Simulation summary

Calculations on Mg1 Rb2 Se4 Zn2 (space group No. 12) with r2SCAN-L (remark: doubtful) yield a harmonic average of the effective mass of holes over crystal directions of 1.257 m0.

With DFT-HSE06, we obtain for Br2 Cl4 Hf1 Rb2 (space group No. 87) a theoretical bandgap of 4.97 eV.

With PET-OMAD-S (machine-learned potential), we obtain for In2Al2NP3 (space group Pmm2) (+1.5% uniaxial strain along [010]) (remark: without LO-TO splitting) a top zone-centre optical mode of 619 cm-1.

Calculations on Pb4Bi (space group P-3m1) with DFT-r2SCAN yield a near-Fermi-level density of states (DOS, window half-width ≈ 0.2 eV) of 0.573 states/eV per atom.

Calculations on Au4 Si1 (space group No. 121) with WC yield a volume of 17.9 Å3/atom.

Calculations on wurtzite CdSe with B3PW91 yield a theoretical direct gap Eg,dir of 1.661 eV. Measurements on it find a band gap of 1.7 eV (hexagonal).

With PET-OMAD-S (machine-learned potential), we obtain for K1 O3 Ta1 (space group No. 221) (+2% [111] uniaxial strain) a lowest zone-centre optic mode frequency (negative when imaginary) of 82.15 cm-1.

With DFT-PBEsol, we obtain for Ba3 Hf1 P6 Ti2 (space group No. 12) an E_form of -1.03 eV per atom.

Calculations on Fe1 S1 (space group No. 129) (+1% [100] uniaxial strain) with rVV10 (remark: without LO-TO splitting) yield a top zone-centre optical mode of 391 cm-1.

Calculations on chalcopyrite ZnGeP2 (space group I-42d) with DFT-r2SCAN yield a volume of 19.9 Å3/atom. Experiment gives ZnGeP2 (I-42d) a volume of 20.05 Å³/atom (diffraction).

Calculations on O7 Si2 Y2 (space group No. 227) with DFT-r2SCAN yield an effective mass of electrons of 1.32 m0.

Calculations on ordered Cd0.25Hg0.25Zn0.5S (space group No. 160) with MACE-MPA-0 (machine-learned potential) (remark: without LO-TO splitting) yield a top zone-centre optical mode of 307 cm-1.

Calculations on Mo3Al5 (space group Cmmm) (on the lattice of Ta3Al5) with MS2 yield a near-Fermi-level density of states (DOS, window half-width ≈ 0.2 eV) of 0.728 states/eV per atom.

With DFT-PBEsol, we obtain for Ag1 Cu1 Sc1 Sn1 (space group No. 216) a volume of 17.4 Å3/atom.

With PET-OMat-S (machine-learned potential), we obtain for ordered Zr0.5Hf0.5Ga3 (space group No. 123) an elastic stiffness c44 of 34.89 GPa, a Poisson's ratio νH in the Hill approximation of 0.329, a longitudinal sound velocity vl (polycrystalline) of 4.108 km/s, a polycrystalline shear wave velocity of 2.074 km/s and a Debye temperature from elastic constants of 266.9 K.

With DFT (LDA), we obtain for Al6P5As (space group P3m1) (at 1 GPa) a theoretical bandgap of 1.17 eV.

With DFT-HSE06, we obtain for Al1 Rh1 S6 Sc2 (space group No. 148) an E_form of -1.43 eV per atom.

Calculations on Ge1 O8 Zr3 (space group No. 47) with BEEF-vdW yield an effective mass of electrons of 0.35 m0.

With DFT-HSE06, we obtain for Ba1 Se4 Sr1 Ti1 (space group No. 11) a mean nearest-neighbour (NN) separation for selenium of 2.365 Å.

Calculations on Cd1 Ga2 Te4 (space group No. 166) with HSE06+D3(BJ) yield an E_form of -0.33 eV per atom.

With DFT-r2SCAN, we obtain for Co1 La1 Ni1 P2 (space group No. 119) (biaxially strained by +2% in the (001) plane) a near-Fermi-level density of states (DOS, window half-width ≈ 0.2 eV) of 0.421 states/eV per atom, a spin polarization ratio near the Fermi energy of 4.74 %, a maximum site-projected spin moment of 1.313 μ_B, a strain energy per atom of 6.353 meV/atom and a mean in-plane stress (negative in compression) of 3.217 GPa.

Calculations on ordered CsLiSe0.5Te0.5 (space group No. 99) with DFT-HSE06 yield an effective mass of electrons of 0.27 m0.

With OFR2, we obtain for Pd2CuSn2 (space group C2/m) a near-Fermi-level density of states (DOS, window half-width ≈ 0.4 eV) of 0.290 states/eV per atom.

With HISS, we obtain for Ir1 Ni1 Pt1 V1 (space group No. 47) a theoretical bandgap of 0.00 eV.

Calculations on chalcopyrite CuAlS2 with DFT-HSE06 yield a theoretical bandgap of 3.12 eV. Experimentally, it has a band gap of 3.49 eV (chalcopyrite).

With DFT-HSE06, we obtain for O1 Se1 Ti2 (space group No. 189) a near-Fermi-level density of states (DOS, window half-width ≈ 0.4 eV) of 0.104 states/eV per atom and a maximum phonon frequency at Γ (simulation cell) of 446.4 cm-1.

Calculations on Cd2ZnS2Te (space group P3m1) with PET-OMat-S (machine-learned potential) yield a lowest zone-centre optic mode frequency (negative when imaginary) of 33.68 cm-1, a directionally averaged lattice thermal conductivity κL at 300 K of 2.051 W m-1 K-1, a lattice thermal conductivity perpendicular to the c axis at 300 K of 2.111 W m-1 K-1, a κph ∥ c at 300 K of 1.929 W m-1 K-1 and an average κL at 300 K (isotopically pure) of 2.072 W m-1 K-1.

With DFT-r2SCAN, we obtain for Ge1 Ti2 (space group No. 139) an E_form of -0.64 eV per atom.

Calculations on Al1 Au4 Cu1 (space group No. 65) with DFT-PBEsol yield an E_form of -0.22 eV per atom.

With EAM (force field), we obtain for Cu2 Ta1 (space group No. 139) a Voigt–Reuss–Hill shear modulus of 42.83 GPa, a Hill Young's modulus EH of 114.7 GPa, a maximum phonon frequency at Γ (simulation cell) of 245.3 cm-1, a Poisson's ratio νH in the Hill approximation of 0.339, a longitudinal sound velocity vl (polycrystalline) of 3.729 km/s and a polycrystalline shear wave velocity of 1.842 km/s.

Calculations on Cu2 Ni1 P4 Pt1 Sr4 (space group No. 44) with WC yield a volume of 20.3 Å3/atom.

With DFT-r2SCAN, we obtain for ordered In0.25Ga0.75P0.5Sb0.5 (space group No. 38) (remark: without LO-TO splitting) a top zone-centre optical mode of 324 cm-1.